{"formula": "La4Cu2AuGe", "sg": "Pmm2", "xc": "DFT-r2SCAN", "DOS near E_F (about ±0.4 eV) [states/eV per atom]": 0.979, "ω_max(Γ) of the simulation cell [cm-1]": 152.2}
{"formula": "In3GaSb2As6", "sg": "P3m1", "case": "on the lattice of In3GaAl2As6", "xc": "r2SCAN+D4", "DOS near E_F (about ±0.4 eV) [states/eV per atom]": 0.269}
{"formula": "MgWSe4", "sg": "P2/c", "xc": "DFT-PBEsol", "DOS near E_F (about ±0.4 eV) [states/eV per atom]": 0.302, "Voigt–Reuss–Hill shear modulus [GPa]": 18.24, "isotropic Young's modulus in the Voigt–Reuss–Hill (VRH) scheme [GPa]": 49.42, "VRH Poisson's ratio": 0.355, "speed of sound (longitudinal, polycrystalline) [km/s]": 3.591, "aggregate shear-wave velocity V_S [km/s]": 1.703}
{"formula": "Co2B", "sg": "I4/mcm", "xc": "SCAN", "DOS near E_F (about ±0.4 eV) [states/eV per atom]": 0.621, "spin polarization near the Fermi level [%]": -57.82, "maximum local spin moment [Bohr magnetons]": 1.396, "expt.": "ordered moment 0.8 μB (tetragonal CuAl2-type, for Co)"}
{"formula": "Zr₅HfC₃N₃", "sg": "P3m1", "case": "on the lattice of HfNb5C3N3", "xc": "r2SCAN+SOC", "DOS near E_F (about ±0.4 eV) [states/eV per atom]": 0.218}
{"formula": "Al₄In₂N₃Sb₃", "sg": "P3m1", "xc": "r2SCAN+SOC", "DOS near E_F (about ±0.4 eV) [states/eV per atom]": 0.168}
{"formula": "Bi₆In₃CaSr₂", "sg": "C2/m", "xc": "DFT-PBEsol", "DOS near E_F (about ±0.4 eV) [states/eV per atom]": 0.457}
{"formula": "PtPd₂V", "sg": "P4/mmm", "xc": "DFT-r2SCAN", "DOS near E_F (about ±0.4 eV) [states/eV per atom]": 0.908, "spin polarization near the Fermi level [%]": 58.65, "ω_max(Γ) of the simulation cell [cm-1]": 244.2, "maximum local spin moment [Bohr magnetons]": 1.678, "energy relative to the composition-weighted average of VPt₃ and VPd₃ in their Pm3̄m forms [meV per atom]": -24.00}
{"formula": "antiperovskite InCo₃N", "xc": "AM05", "DOS near E_F (about ±0.4 eV) [states/eV per atom]": 0.857, "spin polarization near the Fermi level [%]": -35.01, "maximum local spin moment [Bohr magnetons]": 0.839}
{"formula": "Ti₂HfSc₆Mg₃", "sg": "Cmmm", "xc": "HISS+SOC", "DOS near E_F (about ±0.4 eV) [states/eV per atom]": 0.637, "energy relative to the composition-weighted average of MgSc₂Hf and MgSc₂Ti in their P4/mmm forms [meV per atom]": 8.484}
{"formula": "SrLaAu4", "sg": "Cmmm", "xc": "DFT-r2SCAN", "DOS near E_F (about ±0.4 eV) [states/eV per atom]": 0.556, "ω_max(Γ) of the simulation cell [cm-1]": 132.7}
{"formula": "Pd9CdIn2", "sg": "P-3m1", "xc": "DFT-HSE06", "DOS near E_F (about ±0.4 eV) [states/eV per atom]": 0.575, "ω_max(Γ) of the simulation cell [cm-1]": 193.2, "energy relative to the composition-weighted average of Pd₃In and Pd₃Cd in their Pm3̄m forms [meV per atom]": -1.478}
{"formula": "Ti4Co2Al3Ga3", "sg": "I4/mmm", "xc": "DFT-HSE06", "DOS near E_F (about ±0.4 eV) [states/eV per atom]": 0.474, "spin polarization near the Fermi level [%]": -16.71, "maximum local spin moment [Bohr magnetons]": 1.325}
{"formula": "VCuAs", "sg": "P4/nmm", "xc": "DFT-HSE06", "DOS near E_F (about ±0.4 eV) [states/eV per atom]": 0.385}
{"formula": "Mg4CuAl", "sg": "I422", "xc": "DFT (LDA)", "DOS near E_F (about ±0.4 eV) [states/eV per atom]": 0.351}
{"formula": "Pb₃Au₆Nb₂Ta", "sg": "Cmmm", "case": "on the lattice of TaNb2Au6Ga3", "xc": "DFT-r2SCAN", "DOS near E_F (about ±0.4 eV) [states/eV per atom]": 0.449}